With r2SCAN+rVV10, we obtain for InTe-I a bulk elastic modulus of 26 GPa. Experimentally, it has a bulk modulus of 28.7 GPa (high-pressure diffraction).
Calculations on double perovskite Ba₂InTaO₆ with r2SCAN+rVV10 yield a bulk elastic modulus of 165 GPa.
Calculations on RbV₄O₈ [#12] with r2SCAN+U yield a bulk elastic modulus of 154 GPa.
With DFT-r2SCAN, we obtain for Ni₄Sb [#87] a bulk elastic modulus of 196 GPa.
With r2SCAN+U, we obtain for RaCaFe₄O₇ [#9] a bulk elastic modulus of 102 GPa.
With r2SCAN+U+rVV10, we obtain for Ni₂V₄O₉ [#9] a bulk elastic modulus of 218 GPa.
Calculations on Ba3Ca2Si2N6 [C2/c] with r2SCAN+rVV10 yield a bulk elastic modulus of 87 GPa.
Calculations on Pr2Pd3P4 [C222] with DFT-r2SCAN yield a bulk elastic modulus of 120 GPa.
Calculations on ZrCoGa [#189] with DFT-r2SCAN yield a bulk elastic modulus of 144 GPa.
With DFT-r2SCAN, we obtain for Mn2InGe [I4mm] a bulk elastic modulus of 72 GPa.
With DFT-r2SCAN, we obtain for KBaBiO4 [P4/nmm] a bulk elastic modulus of 73 GPa.
Calculations on NaAlTiO₄ [#26] with DFT-r2SCAN yield a bulk elastic modulus of 170 GPa.
Calculations on chalcopyrite CuGaTe₂ with DFT-r2SCAN yield a bulk elastic modulus of 55 GPa. In the lab, it shows a bulk modulus of 51.5 GPa (from speeds of sound).
Calculations on TiCuSn [#186] with DFT-r2SCAN yield a bulk elastic modulus of 103 GPa.
Calculations on Y₂Mg₂Ti [#139] with DFT-PBEsol yield a bulk elastic modulus of 46 GPa.
Calculations on wurtzite GaP with DFT-r2SCAN yield a bulk elastic modulus of 87 GPa. In the lab, GaP (zinc blende, F-43m) shows a bulk modulus of 87.5 GPa (single crystal, single-crystal XRD in diamond anvil cell).
Calculations on YV₆Sn₆ [#191] with r2SCAN+rVV10 yield a bulk elastic modulus of 133 GPa.
Calculations on Rb2Sr(SeO4)2 [R-3m] with DFT-r2SCAN yield a bulk elastic modulus of 42 GPa.
Calculations on YPt₃Ge [#99] with DFT-r2SCAN yield a bulk elastic modulus of 132 GPa.
Calculations on LiZnBO₃ [#9] with DFT-r2SCAN yield a bulk elastic modulus of 90 GPa.
Calculations on (HPOI₃)(AsF₆) [#62] with r2SCAN+rVV10 yield a bulk elastic modulus of 13 GPa.
Calculations on ScMo₂O₆ [#136] with DFT-r2SCAN yield a bulk elastic modulus of 232 GPa.
Calculations on Ca₃TeO₆ [#148] with DFT-r2SCAN yield a bulk elastic modulus of 112 GPa.
Calculations on Mn₂₃B₆ [#225] with DFT-r2SCAN yield a bulk elastic modulus of 104 GPa.
Calculations on LiNbO3-type MnSnO₃ with DFT-r2SCAN yield a bulk elastic modulus of 183 GPa. Experimentally, MnSnO3 (perovskite structure, Pnma) has a bulk modulus of 196 GPa (powder, isothermal, zero-pressure value from 7-20 GPa data, derivative assumed 4, static compression).
With DFT-r2SCAN, we obtain for A-type Sc₂O₃ a bulk elastic modulus of 184 GPa. Measurements on Sc2O3 (Ia-3) find a bulk modulus of 154 GPa.
With DFT-PBEsol, we obtain for Ta₂MnFe₃ [#194] a bulk elastic modulus of 250 GPa.
With DFT-r2SCAN, we obtain for Li₂BiS₃ [#2] a bulk elastic modulus of 22 GPa.
Calculations on CrTiSbO₆ [#102] with r2SCAN+U yield a bulk elastic modulus of 224 GPa.
With DFT-r2SCAN, we obtain for CuNb2CS2 [P3m1] a bulk elastic modulus of 164 GPa.
With r2SCAN+rVV10, we obtain for Hg₂CdTeS₂ [#36] a bulk elastic modulus of 54 GPa.
With DFT-r2SCAN, we obtain for Mn₂Ga₅ [#127] a bulk elastic modulus of 83 GPa.